Simulation summary

With PBEsol, we obtain for Al6Cu3Pt in P3m1 (under biaxial strain of -1.2% in the (0001) plane) a mean atomic volume of 14.7 Å3/atom.
With BEEF-vdW, we obtain for Nb3Ti3Ge4 in Amm2 (under biaxial strain of +2% in the (001) plane) a density of states within about 0.2 eV of the Fermi energy of 0.424 states/eV per atom, a strain energy of 10.58 meV atom⁻¹ and a ⟨σ_∥⟩ (tension positive) of 5.105 GPa.
With RPA@PBEsol, we obtain for CoNiCu in P3m1 (remark: doubtful: it includes the strain energy of another functional's geometry) an E_form of 0.03 eV/atom.
With r2SCAN, we obtain for TaPb2ScO6 in P4/mbm (under uniaxial strain of -2% in the [100] direction) a strain energy of 4.026 meV atom⁻¹ and a uniaxial stress (tension positive) of -4.604 GPa.
Calculations on B1 ZnO (under uniaxial strain of -0.75% in the [001] direction) with HSE06 yield a calculated direct band gap of 3.913 eV, a strain energy of 0.232 meV atom⁻¹ and a uniaxial stress (tension positive) of -1.092 GPa. Measurements on unstrained ZnO (P63mc) find a band gap of 3.4 eV.
With PET-OMAD-S (machine-learned potential), we obtain for Al3GaNAs3 in P3m1 an E_form of -0.37 eV/atom.
Calculations on Cu3Ni3Hf2 in R32 with HSE06 yield a calculated E_gap of 0.00 eV.
Calculations on CuPd3Pt2 in P4/mmm with PET-OMat-S (machine-learned potential) yield an E_form of -0.07 eV/atom.